DFT results

| crystal | space group | system | lab value | functional | remark | computed E$_g$ [eV] |
|---|---|---|---|---|---|---|
| calcite-type CoCO$_3$ | - | - | - | B3LYP | - | 4.3 |
| monoclinic Tl$_2$Hg$_3$S$_4$ | C2/c | geometry optimized at the r²SCAN+rVV10 level | optical gap 2.05 eV (at an unstated temperature) | G₀W₀@r2SCAN | - | 2.5 |
| CsDyZnTe3 | Cmcm | - | band gap 2.12 eV (orthorhombic, approximate) | SCAN | 4f levels left out | 1.7 |
| InGaO$_3$ II | - | structure relaxed at the r²SCAN level | InGaO3 (β-Ga2O3 type, C2/m): band gap 3.3 eV (approximate) | PBEsol-1/2 | - | 3.9 |
| orthorhombic Ba$_2$GdInTe$_5$ | Cmc2$_1$ | geometry optimized at the r²SCAN+rVV10 level | - | TASK | - | 1.5 |
| ZnGa$_2$O$_4$ spinel | - | - | - | BEEF-vdW | - | 2.3 |
| permingeatite (Cu$_3$SbSe$_4$) | - | - | band gap 0.31 eV (298 K) | r2SCAN0 | - | 1.1 |
| triclinic V$_4$O$_7$ | P$\bar{1}$ | - | band gap 0.15 eV | RPBE | - | 0.0 |
| chalcopyrite-type ZnSiP$_2$ | - | - | band gap 2.13 eV (chalcopyrite, 300 K, pseudodirect, undoped) | B3LYP | - | 2.7 |
| monoclinic P$_2$Se$_5$ | P2$_1$/c | geometry optimized at the r²SCAN+rVV10 level | - | HISS | - | 2.4 |
| orthorhombic PbCl$_2$ | - | geometry optimized at the r²SCAN+rVV10 level | band gap 4.86 eV (probably a direct gap, at an unstated temperature, from optical spectra, on microcrystals embedded in NaCl) | HSE06 with spin-orbit coupling | - | 4.1 |
| β-AgI | P63mc | - | band gap 2.8 eV (wurtzite, 300 K) | PBE0 | - | 3.2 |
| FeOCl | Pmmn | - | band gap 1.9 eV | BEEF-vdW | - | 0.5 |
| triclinic CuWO$_4$ | - | structure relaxed at the r²SCAN level | band gap 2.25 eV | CAM-B3LYP | - | 6.6 |
| demicheleite-(Cl) (BiSCl) | Pnma | - | band gap 1.89 eV (experimental value quoted from Springer Materials) | r2SCANh | - | 2.8 |
| marcasite-type OsSb$_2$ | - | - | band gap 0.2 eV | PBE0 | - | 1.5 |
| B1 SrO | - | structure relaxed at the r²SCAN level | band gap 5.8 eV | G₀W₀@PBE | - | 5.4 |
| CuNb3O8 | P21/c | - | band gap 1.3 eV (300 K) | B3LYP | - | 2.5 |
| α-P$_4$S$_3$ | - | - | - | hybrid DFT (HSE06) | - | 3.8 |
| perovskite BaZrS$_3$ | Pnma | geometry optimized at the r²SCAN+rVV10 level | band gap 1.7 eV (distorted perovskite, powder, photoluminescence and diffuse reflectance) | r2SCAN0 | - | 2.7 |
| ErPO4 | I41/amd | - | - | HSEsol | 4f levels left out | 8.2 |
| tetragonal FeTe | P4/nmm | - | - | DFT (LDA) | - | 0.0 |
| orthorhombic Sr$_2$SnS$_3$F$_2$ | Pnma | - | Sr2SnS3F2 (orthorhombic): band gap 3.06 eV | HSEsol | - | 3.2 |
| alpha-MgH2 | P42/mnm | on the r2SCAN structure | - | mBJ | - | 5.8 |